DFT results

Al2Ag3Au8(010) surface (space group Cmmm), thickness t = 22.4 Å / LDA / density of electronic states g(E) within roughly 0.2 eV on either side of the Fermi level: 0.310 states/eV per atom
Tl2MgCl4(100) surface (space group C2/m), thickness t = 11.6 Å / HSE / calculated Eg: 4.27 eV
Mg2SiO4 (space group Fd-3m), iridium incorporated on the silicon sublattice, sublattice concentration 1/4 / r2SCAN+rVV10 / calculated width of the largest electronic gap close to EF: 1.550 eV / calculated HOMO-LUMO energy gap ΔEHL: 0.610 eV; vs observed: undoped Mg2SiO4 (forsterite, Pnma): band gap = 8.7 eV (300 K, normal-incidence specular reflectance)
Zn3NiPt2La3 (space group P-62m), neutral vacant platinum site, 27-atom host supercell / GGA-PBEsol / density of electronic states g(E) within roughly 0.4 eV on either side of the Fermi level: 0.699 states/eV per atom
ZrHf4S8Te2, neutral zirconium-on-hafnium antisite defect (5-fold site) in a sheet, 30-atom host supercell / LDA / VBM depth below vacuum: 5.36 eV
GaRh2CaSi (space group P4/nmm), thallium incorporated on the gallium sublattice, sublattice concentration 1/6 / MACE-MPA-0 (machine-learned potential) / substitutional energy: 1.54 eV
AuYSi (space group P31m) / GGA-PBEsol / density of electronic states g(E) within roughly 0.4 eV on either side of the Fermi level: 0.236 states/eV per atom
Al2GaAs3 (space group Pmn21) / HISS / calculated minimum vertical band gap: 2.283 eV / hole effective mass mh* harmonically averaged over directions: 0.229 mₑ
SnCd2O4 (space group C2/m), neutral cadmium-on-tin antisite defect, 28-atom supercell, elemental reference states / r²SCAN (remark: doubtful: it includes the strain energy of another functional's geometry) / defect formation energy: 5.05 eV
Ni2Co2Ti3ZrGe4 (space group Pm) / GGA-PBEsol / formation enthalpy: -0.73 eV/atom
Sn3P4(11-20) surface (space group R-3m), thickness t = 10.2 Å / r²SCAN / vacuum work function: 4.59 eV
SrB2PtO6 (space group R-3) / HSE / formation enthalpy: -2.12 eV/atom
CoTeMoO6, neutral Mo vacancy in a sheet, 36-atom cell / HSE (remark: not the ground state; doubtful) / E_vac − E_CBM: 4.56 eV
Hf4Sb2AsP (space group P-3m1) / r2SCAN+D3(BJ)-ATM (remark: doubtful: it includes the strain energy of another functional's geometry) / formation enthalpy: -1.03 eV/atom
Hf3FePt12 (space group P4/mmm), neutral Hf vacancy (site 2 of 2), 32-atom cell, from the pure elements / r²SCAN / defect formation energy: 5.27 eV
In3Hg2Ag3Se8 (space group P-4) / HSE / calculated Eg: 0.62 eV
In2Mg2Sr2Ba(11-20) surface (space group R-3m), thickness t = 10.4 Å / AM05 / density of electronic states g(E) within roughly 0.2 eV on either side of the Fermi level: 0.608 states/eV per atom
NbTiGe (space group P-62m), neutral vacant niobium site, 27-atom supercell, elemental reference states / MACE-MPA-0 (machine-learned potential) / defect formation energy: 2.76 eV
Ti3MoNi2 (space group P4/mmm), (110) surface, 8.7 Å film / r²SCAN / mean nearest-neighbor separation: 2.487 Å / distance between the top and bottom atomic planes of the slab: 6.619 Å / minimum interatomic distance: 2.408 Å
TiCuAgF8 (space group P3m1) / r2SCAN+SOC / density of electronic states g(E) within roughly 0.4 eV on either side of the Fermi level: 0.154 states/eV per atom / max. atomic spin moment ms: 0.823 μB / magnitude of the largest atomic orbital magnetic moment: 0.004 μB
CoLuH3(100) surface (space group Cmcm), thickness t = 3.5 Å / r2SCAN+rVV10 / total magnetic moment per atom: 0.20 Bohr magnetons per atom
Cu4Hf2Se5S (space group Pm) / GGA-PBEsol (remark: doubtful: the gap is so narrow that the bands may be inverted) / average electron effective mass: 0.71 mₑ
P (space group P-3m1), two-dimensional structure, number of layers: 1 / r2SCAN+D3(BJ) / E_vac − E_CBM: 4.23 eV
Pb4CdS5 (space group I4), Ag substituting for Cd, 1 in 4 / HSE / calculated width of the largest electronic gap close to EF: 1.254 eV / calculated HOMO-LUMO energy gap ΔEHL: 0.000 eV
V2MgO6 (space group C2/m), neutral interstitial neon, 54-atom supercell, elemental reference states / GGA-PBEsol / defect formation energy: 0.23 eV
IrK2Br6(111) surface (space group Fm-3m), thickness t = 17.6 Å / HSE (remark: doubtful: the cells may be in different spin or electronic states, so their differences needn't come from the stated change) / density of electronic states g(E) within roughly 0.2 eV on either side of the Fermi level: 0.693 states/eV per atom
CaTeO4 (space group P2/c), Mg substituting for Ca, 1 in 8 / HSE / calculated width of the largest electronic gap close to EF: 3.905 eV / calculated HOMO-LUMO energy gap ΔEHL: 3.905 eV
Cs4RuO4 (space group C2/m) / GGA-PBEsol / calculated Eg: 0.25 eV
SrPt2Zn4 (space group P42/mnm), (100) surface, 11.5 Å film / r2SCAN+SOC / density of electronic states g(E) within roughly 0.2 eV on either side of the Fermi level: 0.323 states/eV per atom
Te2As2S (space group R-3m) / rVV10 / Voigt–Reuss–Hill shear modulus: 22.94 GPa / Hill Young's modulus EH: 57.39 GPa / elastic modulus C11: 97.79 GPa / elastic modulus C12: 22.64 GPa / elastic modulus C13: 22.11 GPa
Cu2GeS3 (space group Imm2) / r2SCAN+SOC (remark: doubtful: it includes the strain energy of another functional's geometry) / formation enthalpy: -0.43 eV/atom; vs observed: Cu2GeS3 (Cc): formation enthalpy = -213.7 kJ/mol (298 K, EMF with Cu4RbCl3I2 solid electrolyte)
ScPtAgIn, (110) film, about 12 Å thick / r²SCAN / vacuum work function: 4.13 eV